First-principles data

BaCl₂F₂Sr (space group R-3m, No. 166) by PET-MAD-S 1.6 (machine-learned potential) => lowest optical-branch frequency at the BZ center (negative for an imaginary mode) 40.90 cm⁻¹
NbP (space group P-6m2, No. 187) by r2SCAN => incompressibility 192 GPa; vs observed: NbP (I41md): bulk modulus 207 GPa (synchrotron XRD in a diamond anvil cell)
DyKS₂ (space group R-3m, No. 166) by LDA => net magnetization 1.2 μB per atom
CaO₃Pb (space group Pm-3m, No. 221) by PET-MAD-S 1.6 (machine-learned potential) => mean atomic volume 15 Å³/atom
WMoO6 (space group Pmma) by PBE => mean atomic volume 14 Å³/atom
C₂HfSi (space group R3m, No. 160), +3% biaxial strain in (0001), no Poisson relaxation by PBEsol (remark: doubtful) => CBM effective mass 0.90 m0
NbS₄W (space group P-6m2, No. 187), +0.5% isotropic strain within the (0001) plane by PBE+D3(BJ) => calculated band gap 0.0 eV
wurtzite CdS (space group P63mc), +1.2% biaxial strain in the (11-20) plane by rSCAN => harmonic average of the effective mass of holes over crystal directions 0.388 m0; vs observed: unstrained CdS (P63mc): hole mass 0.8 m_e (density-of-states)
Hf₂KO₆Sc (space group Amm2, No. 38) by PBEsol => calculated E_g^dir 3.710 eV
BNi₂ (space group I4/mcm, No. 140) by PET-OMat-S (machine-learned potential) => mean atomic volume 9 Å³/atom; vs observed: volume 8.82 Å³/atom (diffraction)
O₆PbSrTiZr (space group F-43m, No. 216) by SCAN (remark: doubtful) => harmonic average of the effective mass of holes over crystal directions 1.502 m0
Li₂PdPtZn₄ (space group R-3m, No. 166) by PBEsol => mean atomic volume 13 Å³/atom